{"formula": "ordered MgS₀.₅Se₀.₅", "sg": "P-4m2, no. 115", "case": "-0.8% uniaxial deformation along [001]", "xc": "PBE0", "calculated smallest direct gap [eV]": 4.535}
{"formula": "Fe1 Sc3 Si2", "sg": "Pnma, no. 62", "xc": "GGA-PBE", "magnetization M [μB per atom]": 0.00}
{"formula": "Co2 Nb1 Ru1", "sg": "P4/mmm, no. 123", "xc": "PET-OMat-S (machine-learned potential)", "V/N [Å^3/atom]": 13.0}
{"formula": "Be5 Sc1", "sg": "P6/mmm, no. 191", "xc": "RPBE", "E_form [eV atom⁻¹]": -0.19}
{"formula": "C8 Rb1", "sg": "Fddd, no. 70", "case": "+2.4% uniaxial deformation along [010]", "xc": "r2SCAN meta-GGA", "remark": "doubtful", "DOS within ~0.4 eV of EF [states/eV per atom]": 0.178, "elastic strain energy [meV atom⁻¹]": 13.09}
{"formula": "Co1 In1 Ni1", "sg": "P6₃/mmc, no. 194", "xc": "GGA-PBEsol", "remark": "doubtful: it includes the strain energy of another functional's geometry", "E_form [eV atom⁻¹]": 0.23}
{"formula": "Ca1 Cd1 Li10", "sg": "P6/mmm, no. 191", "xc": "DFT-LDA", "calculated band-gap energy [eV]": 0.00}
{"formula": "Ca3 Cl2 Cu2 O4", "sg": "I4/mmm, no. 139", "case": "-1.2% uniaxial deformation along [001]", "xc": "GGA-PBE", "V/N [Å^3/atom]": 14.9}
{"formula": "ordered In₀.₅Ga₀.₅S", "sg": "R3m, no. 160", "xc": "PBE+D3", "effective mass of electrons [mₑ]": 0.16}
{"formula": "In2NiSn", "sg": "P4/mmm", "xc": "PET-OMat-S (machine-learned potential)", "elastic stiffness c44 [GPa]": 2.53, "Poisson's ratio (Voigt–Reuss–Hill average)": 0.441, "polycrystalline longitudinal sound velocity [km/s]": 2.926, "vt (polycrystal) [km/s]": 0.951, "Debye temperature derived from elastic moduli [K]": 116.2}
{"formula": "ordered W₀.₅Mo₀.₅Te₂", "sg": "P-6m2, no. 187", "case": "(0001)-plane biaxial strain: +1.5%", "xc": "LDA+SOC", "hole effective mass (harmonic mean over directions) [mₑ]": 0.364}
{"formula": "Nb1 Si4 Ta2 V1", "sg": "Pmmm, no. 47", "xc": "GGA-PBE", "E_form [eV atom⁻¹]": -0.26}
{"formula": "CuAu-ordered In₀.₅Ga₀.₅P", "xc": "SevenNet-l3i5 (machine-learned potential)", "V/N [Å^3/atom]": 23.5}
{"formula": "Mn3PO7", "sg": "R3m", "xc": "PBE+U", "unit-cell parameter a [Å]": 8.196, "unit cell dimension c [Å]": 6.969}
{"formula": "Al1 Cu1 Nb1 Ru1", "sg": "Pmmm, no. 47", "case": "(001)-plane biaxial strain: +0.8%", "xc": "MACE-MPA-0 (machine-learned potential)", "remark": "doubtful: it relaxed to a cell whose proportions differ from the given one's by over 8%", "elastic strain energy [meV atom⁻¹]": 2.296, "average in-plane stress (σxx + σyy)/2 (tensile > 0) [GPa]": 3.078}
{"formula": "ordered Cd₀.₅Hg₀.₂₅Zn₀.₂₅Se", "sg": "Cm, no. 8", "case": "(001)-plane biaxial strain: -2%", "xc": "Stillinger-Weber (force field)", "V/N [Å^3/atom]": 25.9}
{"formula": "Bi2 Ge2 Te5", "sg": "R3m, no. 160", "case": "-1% uniaxial deformation along [1-100]", "xc": "DFT-LDA", "elastic strain energy [meV atom⁻¹]": 0.600, "uniaxial stress (+ tensile, − compressive) [GPa]": -0.642}
{"formula": "O3 Pr1 V1", "sg": "Pm-3m, no. 221", "xc": "GGA-PBEsol", "remark": "doubtful: the run may have ended in a false, metastable or unconverged electronic or spin state", "DOS within ~0.2 eV of EF [states/eV per atom]": 1.780, "spin polarization near EF [%]": 77.49}
{"formula": "Fe2 Pd1 Ru1", "sg": "P4/mmm, no. 123", "case": "under an applied pressure of 6 GPa", "xc": "MACE-MPA-0 (machine-learned potential)", "V/N [Å^3/atom]": 13.2}
{"formula": "HgZnS2", "sg": "P3m1", "case": "at 3 GPa", "xc": "Stillinger-Weber (force field)", "V/N [Å^3/atom]": 21.6}
{"formula": "WMoN", "sg": "R3m", "case": "at 6 GPa", "xc": "r2SCAN meta-GGA", "DOS within ~0.2 eV of EF [states/eV per atom]": 0.518, "average band velocity magnitude at EF [10⁵ m/s]": 4.062}
{"formula": "Ni3 Pd1", "sg": "Pmmm, no. 47", "xc": "GGA-PBE", "DOS within ~0.2 eV of EF [states/eV per atom]": 1.601, "average band velocity magnitude at EF [10⁵ m/s]": 2.261, "spin polarization near EF [%]": -78.88, "largest atomic spin magnetic moment [μB]": 0.743}
{"formula": "K1 La1 O6 Ti2", "sg": "P4/mmm, no. 123", "case": "(001)-plane biaxial strain: +2.4%", "xc": "GGA-PBEsol", "remark": "doubtful", "lowest ω_opt(Γ) (< 0 if imaginary) [cm⁻¹]": -187.4}
{"formula": "HfZrGe2O8", "sg": "I-4", "xc": "r2SCAN meta-GGA", "effective mass of electrons [mₑ]": 1.04}
{"formula": "β-NiZn", "sg": "Pm-3m", "xc": "LAK", "E_form [eV atom⁻¹]": -0.18}
{"formula": "La2TaNbO8", "sg": "P2", "xc": "r2SCAN meta-GGA", "hole effective mass (harmonic mean over directions) [mₑ]": 1.936}
{"formula": "Bi1 Br1 O1", "sg": "Pnma, no. 62", "measured": "Bi1 Br1 O1 (P4/nmm): volume 20.64 Å³/atom (diffraction)", "xc": "GGA-PBEsol", "V/N [Å^3/atom]": 21.4}
{"formula": "Al1 Ga1 N3 Y1", "sg": "Imm2, no. 44", "case": "(001)-plane biaxial strain: +1.6%", "xc": "GGA-PBEsol", "V/N [Å^3/atom]": 11.1}
{"formula": "Hf3 Nb1 O8", "sg": "Pmm2, no. 25", "case": "-0.75% uniaxial deformation along [001]", "xc": "GGA-PBE", "V/N [Å^3/atom]": 11.1}
{"formula": "Cs4TiSnCl12", "sg": "P4/mmm", "xc": "PET-MAD-S 1.6 (machine-learned potential)", "elastic stiffness c44 [GPa]": 8.49}
{"formula": "Al1 N6 Sc4 Y1", "sg": "C2, no. 5", "xc": "DFT-LDA", "calculated smallest direct gap [eV]": 0.939}
{"formula": "wurtzite Si₀.₅Ge₀.₅", "xc": "GGA-PBE", "elastic stiffness c33 [GPa]": 173.2, "elastic stiffness c44 [GPa]": 44.55, "Poisson's ratio (Voigt–Reuss–Hill average)": 0.190, "estimated Vickers hardness (empirical correlation) [GPa]": 8.342, "polycrystalline longitudinal sound velocity [km/s]": 6.175, "vt (polycrystal) [km/s]": 3.819}